Calculated properties

Crystal  Symmetry  Case  Functional  Result  experiment
rutile magnesium fluoride  -  -  PBE0  V/N 11 Å³ per atom  volume 10.88 Å³/atom (diffraction)
rhombohedral YInSe3  R3m  -  rev-vdW-DF2  direction-averaged hole mass m_h (harmonic mean) 0.472 m₀  -
SrMg2H6  P-31m  -  HSE06  E_f -0.3 eV per atom  -
tetragonal BaCaTe4(100) slab  P4/nbm  6.9 Å thin film  r2SCAN  EA 3.8 eV  -